Calculated properties

With PBE+D3, we obtain for the tin nitride Sn3N4 (I-43d) (remark: doubtful: it includes the strain energy of another functional's geometry) a formation energy of 0.29 eV/atom. Calculations on ordered Zr0.5Ti0.5Si (Pmn2_1) (-1.5% equibiaxial strain in (001)) with PBE yield a calculated band gap of 0.00 eV. With MACE-MPA-0 (machine-learned potential), we obtain for ordered Sn0.75Si0.25C (P-43m) (P-42m-type ordering) a volume of 14.8 Å3/atom. Calculations on PbGeTi2O6 (I4mm) with GW (G0W0 from PBE) yield a calculated band gap of 2.80 eV. Calculations on Ge2HfN4 (P21/m) with MACE-MPA-0 (machine-learned potential) yield a formation energy of -0.54 eV/atom. Calculations on PrLa3O4Cl4 (I4mm) with MACE-MPA-0 (machine-learned potential) yield an incompressibility of 70 GPa. With PET-OMat-S (machine-learned potential), we obtain for ordered In0.25Ga0.375Al0.375N (Pm) (Pm-ordered, unlike-pair fraction 43%) a formation energy of -0.66 eV/atom. With PBEsol, we obtain for intermetallic Cu5Ni2Pt (Pm) (at 6 GPa) a DOS within ~0.2 eV of EF of 0.667 states/eV per atom. As measured, InSe (phase not stated) has a band gap of 1.26 eV. Calculations on the indium selenide InSe (I4/mcm) with PBE yield a calculated band gap of 0.31 eV. Calculations on a sheet of PbCl2 with HSE06@PBE yield a calculated direct band gap of 4.678 eV. Calculations on ordered AlP0.25As0.5Sb0.25 (Pmm2) with PBE+D3(BJ) yield a calculated direct band gap of 0.954 eV. Calculations on VInP2Cl2 (Pm) with rev-vdW-DF2 yield an a of 4.502 Å, a lattice parameter b of 3.406 Å, a c of 8.215 Å, a density ρ of 3.941 g cm⁻³, an average nearest-neighbor distance of 2.438 Å and a β (conventional cell) of 92.38 °. With PET-MAD-S 1.6 (machine-learned potential), we obtain for the zinc indium aluminum oxide Zn3InAlO6 (R3m) (uniaxial strain ∥ [0001]: -1%) (remark: without LO-TO splitting) a top zone-centre optical mode of 730 cm⁻¹. Calculations on the indium tin niobium oxide InSn2NbO6 (P4/mmm) (lattice parameters set to InPb2NbO6 values) with PBEsol (remark: doubtful) yield an electron band mass of 0.44 m₀. With PET-OMAD-S (machine-learned potential), we obtain for ordered MgS0.5Te0.5 (P3m1) a formation energy of -1.07 eV/atom. As measured, unstrained Sb2Te3 (R-3m) has a volume of 31.24 Å³/atom (diffraction). With PET-OMat-S+D3(BJ) (machine-learned potential), we obtain for Sb2Te3 (R-3m) (+1.5% uniaxial strain along [11-20]) a volume of 32.0 Å3/atom. With PET-OMAD-S (machine-learned potential), we obtain for Ti3Co3Ge2Si (P-6) (at 8 GPa) a volume of 12.5 Å3/atom. Calculations on wurtzite CdTe (P63mc) (+1% uniaxial strain along [1-100], other dimensions held) with bond-order (force field) yield a strain energy per atom of 0.627 meV per atom and a σ_uniaxial (tensile > 0) of 0.588 GPa. Experimentally, Ni2Si (Pnma) has a volume of 10.87 Å³/atom (diffraction). Calculations on orthorhombic Ni2Si with PET-OMAD-S (machine-learned potential) yield a volume of 10.6 Å3/atom. Calculations on NbTiLaKO6 (F-43m) with PET-OMAD-S (machine-learned potential) yield a volume of 12.4 Å3/atom. Experiment gives NiFe2Si (inverse Heusler, Hg2CuTi type, F-43m) at ambient pressure a saturation moment per atom of 1.025 μB (SQUID magnetometry). Calculations on inverse Heusler NiFe2Si (at 15 GPa) with PBEsol yield a total magnetic moment per atom of 1.05 μB per atom. Calculations on BaBPF10 (P-62m) (+1.5% equibiaxial strain in (0001)) with PBE yield an electron band mass of 0.71 m₀. With PBE, we obtain for Hf3Ti2Ge3 (P63/mcm) a DOS within ~0.4 eV of EF of 0.551 states/eV per atom. Experiment gives TaSi2 (P6222) a shear modulus of 151 GPa (295 K, resonant ultrasound spectroscopy), a Young's modulus of 357 GPa and a Poisson's ratio of 0.19 (295 K, resonant ultrasound). Calculations on C40 TaSi2 with PET-OMAD-S (machine-learned potential) yield a VRH shear modulus G of 127.2 GPa, a modulus of elasticity (Hill average) of 308.6 GPa, a ΔE relative to the MoSi2-type structure of -92.01 meV per atom, a Poisson's ratio νH in the Hill approximation of 0.213, a longitudinal acoustic velocity (polycrystalline average) of 6.167 km s⁻¹ and a S-wave velocity of the polycrystalline material of 3.724 km s⁻¹. Calculations on AlGa6P2As5 (Cm) with PBEsol yield a volume of 22.3 Å3/atom. Calculations on the manganese silicide Mn5Si3 (P6_3/mcm) (uniaxial [11-20] strain of +2%, laterally clamped) with MACE-MPA-0 (machine-learned potential) yield a strain energy per atom of 3.591 meV per atom and a σ_uniaxial (tensile > 0) of 4.679 GPa. With PBEsol, we obtain for the platinum palladium nickel germanide PtPdNi2Ge4 (Pm) a formation energy of -0.41 eV/atom. Calculations on antiperovskite InLa3N (Pm-3m) (-2% equibiaxial strain in (001)) with r2SCAN yield a calculated band gap of 0.00 eV. With r2SCAN, we obtain for the yttrium scandium nitride YScN2 (P-4m2) a hole effective mass mh* harmonically averaged over directions of 1.239 m₀. With PBE, we obtain for intermetallic TiCoCu2 (Pmmm) an a of 2.592 Å, a lattice parameter b of 3.941 Å, a c of 4.898 Å, a density ρ of 7.762 g cm⁻³, an average nearest-neighbor distance of 2.403 Å and a shortest Co–neighbor distance in the first coordination shell of 2.449 Å. Calculations on the calcium silver scandium nitride CaAgScN2 (R3m) with TPSS (remark: doubtful: it includes the strain energy of another functional's geometry) yield a formation energy of -0.50 eV/atom. With PBEsol, we obtain for an isolated sheet of ZrSSe (remark: doubtful) an ionisation energy of 5.75 eV.